{"compound": "boron monoarsenide", "space_group": "P-6m2", "system": "atomically thin sheet, 2L", "measured": "bulk BAs (zinc blende, F-43m): smallest direct gap 4.12 eV (300 K, spectroscopic ellipsometry)", "method": "rev-vdW-DF2", "calculated direct gap E_g,dir [eV]": 0.651}
{"compound": "TiTaAl4(0 1 0) slab", "space_group": "Amm2", "system": "5.8 Å thick layer", "method": "DFT-LDA", "surface formation energy [J m-2]": 2.0}